Simulation summary

AsCo₂P [No. 187] was studied in LDA, where its calculated energy band gap equals 0.00 eV.
Within SevenNet-l3i5+D3(BJ) (machine-learned potential), rhombohedral BaO₃Ti [No. 160] is found to have a formation energy of -3.18 eV per atom. When BaO3Ti (P4mm) is measured, the formation enthalpy is -1660 kJ/mol (298 K, Barin's thermochemical tables).
As₂Co₂O₈Sr [No. 2] was studied in PBE+U, where its highest spin moment of any atom equals 2.720 Bohr magnetons.
Within rSCAN, PbSn [No. 221] (remark: doubtful: it includes the strain energy of another functional's geometry) is found to have a formation energy of 0.15 eV per atom.
Cl₃La₂Mn₂N₃ [No. 187] was studied in PET-OMat-S (machine-learned potential), where its lowest optical phonon frequency at Γ (imaginary shown as negative) equals -132.0 cm^-1.
In7N2P3As2 [Cm] was studied in GFN1-xTB (tight binding) (remark: without LO-TO splitting), where its maximum zone-center phonon frequency (no LO-TO splitting) equals 416 cm^-1.
Within PBEsol, PtNiCu2Al4 [Pmmm] (+2% biaxial strain in the (001) plane) is found to have a mean atomic volume of 13.1 Å3/atom.
Within PBE, Na₂NbO₆Ta [No. 146] (+3% biaxial strain in the (0001) plane) is found to have a relative change in the (0001) interplanar spacing of -1.642 %.
Mg7Ti [Fm-3m] was studied in r2SCAN+rVV10, where its density of electronic states g(E) within roughly 0.2 eV on either side of the Fermi level equals 0.485 states/eV per atom, its electron spin polarization in an energy window around EF equals -22.76 % and its highest spin moment of any atom equals 1.500 Bohr magnetons.
Within PBE+D3(BJ), Sb [No. 229] is found to have a mean atomic volume of 25.7 Å3/atom. When Sb (R-3m) is measured, the volume is 29.96 Å³/atom (4 K, diffraction).
BaTiCO [P3m1] was studied in HSE06, where its calculated energy band gap equals 1.92 eV.
Within PBE0, SeTe₃W₂ [No. 156] is found to have a calculated lowest direct band-gap energy E_dir of 2.005 eV.
BaSi₄Sr [No. 164] was studied in PBE, where its mean atomic volume equals 24.5 Å3/atom.
V3Sb [Pm-3n] (on the lattice of Ti3Sb) was studied in PBE (remark: doubtful), where its density of electronic states g(E) within roughly 0.2 eV on either side of the Fermi level equals 0.798 states/eV per atom.
Within PBE, GaInO₄Zn [No. 160] (-1.5% biaxial strain in the (0001) plane) is found to have a calculated lowest direct band-gap energy E_dir of 1.119 eV. In experiments on unstrained GaInO4Zn (R-3m), the band gap is 3.27 eV (powder, optical gap).
A two-dimensional crystal of SSb₆Te₈ (+2.4% biaxial strain in its plane) was studied in HSE03, where its calculated energy band gap equals 0.65 eV.